MoOCl (P2_1/m, no. 11); r²SCAN+rVV10; largest atom-resolved magnetic moment: 0.57 μB; magnetic polarization J: 0.24 T
Co3PtN (Pm-3m); r2SCAN; largest atom-resolved magnetic moment: 1.70 μB; magnetic polarization J: 1.20 T; unsigned degree of spin polarisation at E_F: 84 %; energy of the lowest non-ferromagnetic order relative to the ferromagnetic state: 81 meV per magnetic atom
AgCsF5 (P4/nmm, no. 129); r2SCAN; largest atom-resolved magnetic moment: 0.13 μB; magnetic polarization J: 0.00 T; energy of the lowest non-ferromagnetic order relative to the ferromagnetic state: -18 meV per magnetic atom
Cs2BeCrCl6 (P21/m); r²SCAN+rVV10; largest atom-resolved magnetic moment: 3.41 μB; magnetic polarization J: 0.00 T; energy of the lowest non-ferromagnetic order relative to the ferromagnetic state: -16 meV per magnetic atom
ScMnO3 (R3, no. 146); r²SCAN+U; largest atom-resolved magnetic moment: 4.15 μB; magnetic polarization J: 0.21 T; energy of the lowest non-ferromagnetic order relative to the ferromagnetic state: -17 meV per magnetic atom [experiment: ScMnO3 (hexagonal, P63cm): ordered moment 4 μB (for Mn, 4.2 K, approximate)]
USi2 (I41/amd); r2SCAN (remark: the magnetic order is undecided); largest atom-resolved magnetic moment: 2.15 μB; magnetic polarization J: 0.00 T; unsigned degree of spin polarisation at E_F: 0.0 %; energy of the lowest non-ferromagnetic order relative to the ferromagnetic state: -2 meV per magnetic atom
FeMgGe (P4/nmm, no. 129); PBE; largest atom-resolved magnetic moment: 1.58 μB; magnetic polarization J: 0.00 T; unsigned degree of spin polarisation at E_F: 0.0 %; energy of the lowest non-ferromagnetic order relative to the ferromagnetic state: -24 meV per magnetic atom
Cr2MgKF9 (P3m1, no. 156); r²SCAN+U; largest atom-resolved magnetic moment: 2.40 μB; magnetic polarization J: 0.00 T; energy of the lowest non-ferromagnetic order relative to the ferromagnetic state: -22 meV per magnetic atom
AgMn3CrSe5 (P3m1); r2SCAN; largest atom-resolved magnetic moment: 4.21 μB; magnetic polarization J: 0.00 T; energy of the lowest non-ferromagnetic order relative to the ferromagnetic state: -88 meV per magnetic atom
CrMnZnO4 (C2/c, no. 15); r²SCAN+U; largest atom-resolved magnetic moment: 3.33 μB; magnetic polarization J: 0.00 T; energy of the lowest non-ferromagnetic order relative to the ferromagnetic state: -35 meV per magnetic atom
Pd5FeLi4 (P4/mmm, no. 123); r2SCAN; largest atom-resolved magnetic moment: 3.41 μB; magnetic polarization J: 0.00 T; unsigned degree of spin polarisation at E_F: 0.0 %; energy of the lowest non-ferromagnetic order relative to the ferromagnetic state: -12 meV per magnetic atom
AuMoO2F4 (P-1); r2SCAN; largest atom-resolved magnetic moment: 0.46 μB; magnetic polarization J: 0.00 T; energy of the lowest non-ferromagnetic order relative to the ferromagnetic state: -50 meV per magnetic atom
V2Ta2GdC5 (R-3m, no. 166); r2SCAN; largest atom-resolved magnetic moment: 6.89 μB; magnetic polarization J: 0.00 T; unsigned degree of spin polarisation at E_F: 0.0 %; energy of the lowest non-ferromagnetic order relative to the ferromagnetic state: -4 meV per magnetic atom
Mn7CaO12 (Im-3, no. 204); r²SCAN+U; largest atom-resolved magnetic moment: 3.45 μB; magnetic polarization J: 1.56 T; unsigned degree of spin polarisation at E_F: 100 %; energy of the lowest non-ferromagnetic order relative to the ferromagnetic state: 45 meV per magnetic atom
V2Tl7O2Br8 (Immm, no. 71); r²SCAN+U+rVV10; largest atom-resolved magnetic moment: 1.82 μB; magnetic polarization J: 0.00 T; unsigned degree of spin polarisation at E_F: 0.0 %; energy of the lowest non-ferromagnetic order relative to the ferromagnetic state: -51 meV per magnetic atom
FeAsO4 (Cc, no. 9); r²SCAN+U; largest atom-resolved magnetic moment: 3.84 μB; magnetic polarization J: 0.00 T; energy of the lowest non-ferromagnetic order relative to the ferromagnetic state: -12 meV per magnetic atom [experiment: FeAsO4 (P21/c): ordered moment 4.01 μB (for Fe, 4.2 K, time-of-flight neutron powder diffraction)]
Ni2SiO4 (P-3, no. 147); r²SCAN+U (remark: the magnetic order is undecided); largest atom-resolved magnetic moment: 1.68 μB; magnetic polarization J: 0.00 T [experiment: Ni2SiO4 (Pnma): ordered moment 2.03 μB (for Ni, 2 K, neutron powder diffraction)]
Eu2CaF6 (P-62m, no. 189); r2SCAN; largest atom-resolved magnetic moment: 6.74 μB; magnetic polarization J: 1.33 T; energy of the lowest non-ferromagnetic order relative to the ferromagnetic state: 2 meV per magnetic atom
double perovskite RuNiLa2O6; r²SCAN+U; largest atom-resolved magnetic moment: 1.66 μB; magnetic polarization J: 0.00 T; energy of the lowest non-ferromagnetic order relative to the ferromagnetic state: -13 meV per magnetic atom
Rb3VF5 (P63/mcm); r²SCAN+U; largest atom-resolved magnetic moment: 2.28 μB; magnetic polarization J: 0.00 T; energy of the lowest non-ferromagnetic order relative to the ferromagnetic state: -12 meV per magnetic atom
Sr5CuF12 (C2/m); r2SCAN (remark: the magnetic order is undecided); largest atom-resolved magnetic moment: 0.76 μB; magnetic polarization J: 0.04 T; energy of the lowest non-ferromagnetic order relative to the ferromagnetic state: 0.0 meV per magnetic atom
FeCa2TeCl4 (P-3m1, no. 164); r²SCAN+U+rVV10; largest atom-resolved magnetic moment: 3.32 μB; magnetic polarization J: 0.00 T; unsigned degree of spin polarisation at E_F: 0.0 %; energy of the lowest non-ferromagnetic order relative to the ferromagnetic state: -101 meV per magnetic atom
Fe2Bi2CsO7 (P312, no. 149); r²SCAN+U; largest atom-resolved magnetic moment: 4.00 μB; magnetic polarization J: 0.51 T; unsigned degree of spin polarisation at E_F: 26 %; energy of the lowest non-ferromagnetic order relative to the ferromagnetic state: 60 meV per magnetic atom
Mn2Ni2N (I4/mmm); PBE; largest atom-resolved magnetic moment: 2.47 μB; magnetic polarization J: 0.00 T; unsigned degree of spin polarisation at E_F: 0.0 %; energy of the lowest non-ferromagnetic order relative to the ferromagnetic state: -128 meV per magnetic atom